Computed values

tetragonal CrSi(100) surface in No. 129 (10.5-Å-thick slab) was studied in r2SCAN (remark: doubtful), where its computed energy band gap equals 0.00 eV. Measurements on bulk CrSi (P213) find a band gap of 0 eV (metallic, no gap).
The (101) surface of Ag2HgI4 in I-42m (5.7 Å film) was studied in r2SCAN, where its computed energy band gap equals 2.29 eV. Experiment gives Ag2HgI4 (I-4) a band gap of 2.45 eV (nanostructure, diffuse reflectance).